First-principles data

As measured, Na2C2O4 (P21/c) has a formation enthalpy of -1318 kJ/mol, or -1.7075 eV/atom (298 K). Na2C2O4 (space group P-1) was studied in PBE0, where its E$_{form}$ equals -1.58 eV per atom.

Within r2SCAN+U+rVV10, Rb$_2$CuCoCl$_6$ (rubidium copper cobalt chloride) (space group P4/mmm) is found to have a density ρ of 3.65 g cm⁻³ and a DOS at the Fermi level of 0.135 per eV per atom.

Within G0W0 from r2SCAN, SrBe$_2$(PO$_4$)$_2$ (space group P$\bar{3}$) is found to have a theoretical minimum direct gap minus fundamental gap from G0W0, excluding exciton binding of 0.22 eV.

As measured, AlPO4 (P3121) has a volume of 12.86 Å³/atom (diffraction). cristobalite-type AlPO4 (space group I-4) was studied in GGA-PBE, where its atomic volume equals 16.1 Å3/atom.

Ti$_3$RuC$_3$ (titanium ruthenium carbide) (space group P4/mmm) was studied in r²SCAN, where its density ρ equals 6.07 g cm⁻³, its cohesive energy (E$_{coh}$) equals 6.89 eV per atom and its DOS at the Fermi level equals 0.44 per eV per atom.

Within r²SCAN, NaCuSiF$_6$ (space group P$\bar{3}$1c) is found to have a total magnetic moment per atom of 0.00 Bohr magnetons per atom.

Within r²SCAN, Ra2Mn2O5 (space group I4/mmm) is found to have an atomic volume of 14.6 Å3/atom.

Within r²SCAN, Na$_2$PtC$_2$ (sodium platinum carbide) (space group P$\bar{3}$m1) is found to have an E$_{form}$ of -0.14 eV per atom.

Within r²SCAN, Li2GeTeO6 (space group R3) is found to have an E$_{form}$ of -1.74 eV per atom.

Within GGA-PBE, Na3BiO3 (space group P-1) is found to have a total magnetic moment per atom of 0.00 Bohr magnetons per atom.

Experiment gives CsAgCl2 (Cmcm) a band gap of 4.17 eV (powder, UV-vis absorption). CsAgCl2 (space group P4/mbm) was studied in HSE, where its theoretical energy band gap equals 3.33 eV.

Within PBEsol+DMFT at 600 K, MnCrF$_5$ (manganese chromium fluoride) (space group C2/c) is found to have a minimum of the magnetic-ion character at the VBM and at the CBM (DMFT, 0 if gapless or if the gap is set by a wide band) of 87 % and a mean persistent Mn moment (DMFT) of 4.9 μB.